Computed values

chalcopyrite CaGeN2 was studied in HSE06 hybrid DFT, where its calculated direct band gap equals 4.03 eV. Within r2SCAN meta-GGA, Ag3B6O10I (R3m) is found to have a calculated E_gap of 2.60 eV. ordered Mg0.5Zn0.5O (R-3m) was studied in r2SCAN meta-GGA, where its net magnetization equals 0.00 μ_B/atom. Within r2SCAN+rVV10, YTeSe (Immm) is found to have a minimum ħω_p over polarizations of 0.34 eV, a fraction of incident solar radiation absorbed by a flat surface of 60 %, a −Re(ε)/Im(ε) at a wavelength of 633 nm of 0.00, a power reflection coefficient at 633 nm of 42 %, a T_vis (daylight, 10 nm thick film) of 74 % and a difference in reflectivity between polarization directions at a wavelength of 633 nm of 48 points. SrS2 (I4/mcm) was studied in r2SCAN meta-GGA, where its electron effective mass m* equals 0.57 m_e. Within r2SCAN meta-GGA, Be2Ir2Pr (Fddd) is found to have an average volume per atom of 16.5 Å^3/atom. SD-Li2PO2N was studied in r2SCAN meta-GGA, where its ion-clamped dielectric constant equals 2.86. K2Cd2GeAs (P4mm) was studied in r2SCAN meta-GGA, where its phonon contribution to the resistivity at room temperature along the best-conducting axis equals 18.73 uOhm cm, its electrical resistivity anisotropy ratio (max/min) equals 29.26, its electrical resistivity due to phonon scattering at 77 K, calculated with Ziman's formula and the r2SCAN functional equals 5.55 uOhm cm, its phonon-limited (1/ρ)(dρ/dT) at room temperature from r2SCAN equals 0.35 % per K, its Drude relaxation time at room temperature (r2SCAN) equals 17.6 fs and its intraband plasma energy at the r2SCAN level equals 3.18 eV. MgZr2Re (Fm-3m) was studied in linear response in PBEsol, where its electron-phonon coupling constant equals 0.36. Within r2SCAN meta-GGA, Zn3Na2As2Te (P63mc) is found to have a clamped-ion permittivity ε∞ computed with the r2SCAN functional of 8.78. RaSCl6 (R-3m) was studied in r2SCAN+rVV10, where its average volume per atom equals 25.7 Å^3/atom. Within DFT (PBEsol), ScSr2AsO6 (R-3) is found to have a total (electronic + ionic) dielectric constant of 24.5. Within r2SCAN with independent particles and HSE06's gap, Na3SbS4 (I-43m) is found to have a high-frequency dielectric constant ε∞ in the independent-particle approximation of 4.63, an Abbe coefficient of 13.9, a spread in the absorption edge across light polarizations of 0.00 eV, a maximum theoretical power conversion efficiency (PCE) of a solar absorber layer 500 nm thick of 1.1 % and an optical absorption coefficient α at 589 nm of 0.00 per μm. TaInSeS (P3m1) was studied in DFT (PBEsol), where its phonon contribution to the resistivity at room temperature along the best-conducting axis equals 50.20 uOhm cm, its electrical resistivity anisotropy ratio (max/min) equals 1.02, its phonon-limited electrical resistivity at 77 K from the Ziman formula equals 10.66 uOhm cm, its temperature coefficient of resistivity (TCR) due to electron-phonon scattering at room temperature equals 0.35 % per K, its Drude relaxation time at room temperature equals 8.1 fs and its ħω_p (PBEsol) equals 3.44 eV. Bi2LiO5 (C2/c) was studied in r2SCAN, for the best-conducting or the mean polarisation, where its lowest plasmon energy ħω_p (highest-conductivity or averaged polarization) equals 1.47 eV. NaBi3O4Cl2 (Amm2) was studied in HSE06 hybrid DFT, where its calculated E_gap equals 3.54 eV. Experimentally, NaBi3O4Cl2 (alloy, I4/mmm) has a band gap of 3.04 eV (UV-vis diffuse reflectance). Zr2Mg2Se2S3 (P-3m1) was studied in r2SCAN, from the optical spectrum, where its plasma frequency of the Drude term equals 3.36 eV. TaCaN2 (R-3m) was studied in r2SCAN+rVV10, where its minimum ħω_p over polarizations equals 3.98 eV, its fraction of incident solar radiation absorbed by a flat surface equals 50 %, its −Re(ε)/Im(ε) at a wavelength of 1550 nm equals 4.71, its power reflection coefficient at 1550 nm equals 93 %, its T_vis (daylight, 10 nm thick film) equals 57 % and its difference in reflectivity between polarization directions at a wavelength of 1550 nm equals 3 points. Within r2SCAN meta-GGA, Sn2Re6Se11 (R-3c) is found to have a formation enthalpy of -0.42 eV atom⁻¹. Within r2SCAN meta-GGA, Ca2SiC2 (Ibam) is found to have a formation enthalpy of -0.10 eV atom⁻¹. ZrHCl (R-3m) was studied in r2SCAN meta-GGA, where its minimum ħω_p over polarizations equals 0.99 eV, its fraction of incident solar radiation absorbed by a flat surface equals 56 %, its −Re(ε)/Im(ε) at a wavelength of 633 nm equals 0.00, its power reflection coefficient at 633 nm equals 32 % and its difference in reflectivity between polarization directions at a wavelength of 633 nm equals 14 points. Zr3AsSe3 (Pm-3m) was studied in r2SCAN meta-GGA, where its net transport spin polarization along the majority-spin direction equals 0.0 %, its minimum plasma frequency over all directions equals 4.74 eV, its largest principal plasma frequency equals 4.74 eV, its ρλ product equals 14.6 10⁻¹⁶ Ω m², its product of bulk resistivity and mean free path along the most favourable axis equals 14.6 10⁻¹⁶ Ω m² and its ρλ along the worst axis equals 14.6 10⁻¹⁶ Ω m². Hf2N2S (P-3m1) was studied in HSE06 hybrid DFT, where its calculated E_gap equals 1.77 eV. Within HSE06 hybrid DFT, inverse perovskite Ba3SiO is found to have a calculated E_gap of 0.70 eV. As measured, it has a band gap of 0.62 eV (orthorhombic inverse perovskite, ceramic, 300 K, diffuse reflectance). Within r2SCAN+rVV10, CeCl2F6 (Immm) is found to have a net magnetization of 0.00 μ_B/atom. defect chalcopyrite In2ZnSe4 was studied in r2SCAN+rVV10, where its average volume per atom equals 26.8 Å^3/atom. Measurements on it find a volume of 26.60 Å³/atom (diffraction). Within an optimally tuned hybrid (PBE-based), rock-salt RbF (Fm-3m) is found to have a tuned short-range exact-exchange mixing parameter of 43.8 % and a position variance ⟨r²⟩ − ⟨r⟩² of the tuning Wannier function of 0.87 Å². Zn2Li (Cmmm) was studied in PBEsol, quasi-harmonic to first order, where its average linear thermal expansion coefficient at room temperature (PBEsol) equals 28.4 ×10⁻⁶ K⁻¹ and its mode-averaged Grüneisen parameter at room temperature calculated with the PBEsol functional equals 1.71. Within r2SCAN+rVV10, Li2GeTe2 (Pmn21) is found to have a lowest Γ-point optical vibrational wavenumber of 27 cm^-1 and a highest Γ-point phonon frequency including LO–TO splitting of 405 cm^-1. PtNa2Te2 (Immm) was studied in r2SCAN, of the electrons alone, at long wavelengths, where its birefringence equals 1.318 and its RI equals 2.805. InCsTe2 (I4/mcm) (gap: HSE06, wavelength: 589, thickness: 500) was studied in r2SCAN+rVV10, where its calculated Kane energy at the minimum direct band gap equals 0.00 eV. HgCuSeCl (Pmc21) was studied in r2SCAN+D4, averaged at 300 K, where its mean hole effective mass mh* equals 1.20 m_e.